Q: What does RPBE give for Fe2Al3(001) surface (I4/mmm) (remark: on (001), next to Al, at a higher saddle than the lowest, with the bond at 1.21 Å)?
A: The transition-state energy E_TS for dissociative adsorption of N2 with the RPBE functional is 1.51 eV.

Q: What does DFT-r2SCAN give for RbTlSn2O3 (P213)?
A: The theoretical E_g is 1.75 eV.

Q: What does r²SCAN+rVV10 give for RbIr4Al3Sb(001) surface (P4/nmm)?
A: The work function Φ is 1.83 eV.

Task: estimate the DFT-r2SCAN result for Fe7Cu2(001) surface (Fmmm).
Answer: surface formation energy 1.75 J/m2

Q: What does r²SCAN+U+rVV10 give for (H3O)PbFe5(HSO4)6(SO4)6 (P1) (remark: the magnetic order is undecided)?
A: The maximum atomic magnetic moment μ_max is 4.05 μB, the saturation magnetization is 0.06 T and the energy of the lowest non-ferromagnetic order relative to the ferromagnetic state is -4 meV per magnetic atom.

Task: estimate the DFT-r2SCAN result for the (101) surface of Li2HgZn2SnS6 (P-4).
Answer: surface formation energy 0.57 J/m2

Task: estimate the derived from HSE06, and from the study of self-trapping (r²SCAN+rVV10, with the carrier's self-interaction removed) result for Zn7AlOF15 (Pmm2).
Answer: theoretical energy gap minus the level depth of the self-trapped hole polaron 1.64 eV

Task: estimate the DFT-HSE06 result for CaHg2Cd2O4(OH)Cl (C2/m).
Answer: theoretical smallest direct gap 1.91 eV

Task: estimate the DFT-r2SCAN result for the (111) surface of YHf2WRe5 (Cmcm).
Answer: surface formation energy 2.85 J/m2

Experiment gives Li3N (P6/mmm) a formation enthalpy of -164.6 kJ/mol, or -0.4265 eV/atom (298 K).
Task: estimate the DFT-HSE06 result for Li3N (Pm-3n).
Answer: E_form -0.19 eV per atom

Q: What does r²SCAN+rVV10 give for MgP4 (P21/c)?
A: The E_form is -0.40 eV per atom.

Measurements on Pt3Sn (Pm-3m) find a volume of 16.00 Å³/atom (diffraction).
Q: What does DFT-PBEsol give for Pt3Sn (P-6m2)?
A: The atomic volume is 16.1 Å^3/atom.

Measurements on GdTaO4 (P2/c) find a volume of 12.61 Å³/atom (diffraction).
Task: estimate the DFT-r2SCAN result for GdTaO4 (P2/c).
Answer: atomic volume 12.6 Å^3/atom

Task: estimate the DFT-r2SCAN result for Ag16Cu8SbO4(PO4)7 (P1).
Answer: E_form -1.17 eV per atom

Task: estimate the DFT-r2SCAN result for LaAu5 (P6/mmm).
Answer: average energy of a set of vacancies 0.51 eV

Task: estimate the r²SCAN+rVV10 result for BaTaNiSe3 (Cmcm).
Answer: maximum atomic magnetic moment μ_max 0.53 μB, saturation magnetization 0.00 T, abs((N_↑ − N_↓)/(N_↑ + N_↓)) at E_F 0.00 % and energy of the lowest non-ferromagnetic order relative to the ferromagnetic state -49 meV per magnetic atom

Task: estimate the DFT-r2SCAN result for W3PoTe12O48 (P-1) (temperature: 300, carriers: electrons, doping: 19).
Answer: polar phonon effective energy ħω_eff 59 meV and longitudinal modulus used as AMSET input 246 GPa

Q: What does r²SCANh give for La8Ti7TcSb8O48 (P312) (remark: the magnetic order is undecided)?
A: The maximum atomic magnetic moment μ_max is 1.75 μB and the saturation magnetization is 0.04 T.

Q: What does DFT-HSE06 give for CuInI4 (I-4)?
A: The E_form is -0.57 eV per atom.

Task: estimate the DFT-HSE06 result for Zn3Al2Sn3As8 (I-43m).
Answer: theoretical E_g 0.92 eV

Q: What does DD-r²SCANH with spin-orbit coupling give for Cs5As3O10 (C2/c)?
A: The DD-r²SCANH E_g(min. direct) − E_g(fundamental) is 0.01 eV.

Task: estimate the DFT-r2SCAN result for LiCo3Al4 (Im-3m).
Answer: atomic volume 11.8 Å^3/atom

Task: estimate the DFT-r2SCAN result for Tl3Sc5O12 (R3).
Answer: crystallographic density D_x 6.59 g/cm3, formation energy ΔE_cp relative to the most competing phases 43 meV/atom and E_coh per atom 5.67 eV per atom

Q: What does r²SCAN+rVV10 give for the (101) surface of Sr2CdF6 (I4/mmm)?
A: The surface formation energy is 0.63 J/m2.